1. LaY3Al8 in I-42d, tetragonal: PET-OMat-S (machine-learned potential) volume per atom 20.9 Å³ per atom
2. ordered Sn0.25Ge0.75O2 in C2/m, monoclinic, -1% biaxial strain in the (001) plane: SevenNet-0 (machine-learned potential) volume per atom 10.3 Å³ per atom
3. TiW in R-3m, rhombohedral: PET-OMat-S (machine-learned potential) volume per atom 16.6 Å³ per atom
4. ordered HfGe0.5Si0.5O4 in I-4, tetragonal: DFT (PBEsol) volume per atom 10.0 Å³ per atom
5. BaPbHf2O6 in P4/mmm, tetragonal: r2SCAN meta-GGA volume per atom 14.2 Å³ per atom
6. CuAu-I ordered GaInAs2 in P-4m2, -1% biaxial strain in the (001) plane: DFT (PBEsol) volume per atom 25.1 Å³ per atom
7. tin(IV) oxide (SnO2) in Pccn, orthorhombic: CHGNet 0.3.0 (machine-learned potential) volume per atom 18.6 Å³ per atom; vs experiment: SnO2 (P42/mnm): volume 11.97 Å³/atom (diffraction)
8. LaAlSi2O7 in C2, monoclinic: MACE-MPA-0+D3(BJ) (machine-learned potential) volume per atom 11.6 Å³ per atom
9. ordered PbSnTe0.5S0.5Se in P4/mmm, tetragonal, -0.75% biaxial strain in the (100) plane: DFT-LDA volume per atom 26.8 Å³ per atom
10. ReRu in R-3m, rhombohedral: DFT (PBEsol) volume per atom 14.0 Å³ per atom
11. W3SnS8 in Imm2: r2SCAN+D3(BJ)-ATM volume per atom 19.5 Å³ per atom
12. CoIr2NiSi4 in Pm, monoclinic, at 12 GPa: DFT (PBE) volume per atom 12.5 Å³ per atom
13. Si7Ge in Cm: GFN1-xTB (tight binding) volume per atom 22.3 Å³ per atom
14. CoNi2Cu3 in Cm: DFT (PBEsol) volume per atom 10.9 Å³ per atom
15. Fe2Co2Pd3Ni in P2/m, monoclinic, -1.6% biaxial strain in the (001) plane: PW91 volume per atom 12.8 Å³ per atom
16. Y2ZrO5 in C2/c, +2.25% biaxial strain in the (001) plane: DFT (PBEsol) volume per atom 14.3 Å³ per atom